Computed values

Within PBE, B1 lithium chloride (remark: without LO-TO splitting) is found to have a highest phonon wavenumber at q = 0 (without LO–TO splitting) of 168 cm-1. As measured, LiCl (Fm-3m) has a highest zone-centre phonon of 201 cm⁻¹ (film, far-infrared transmission).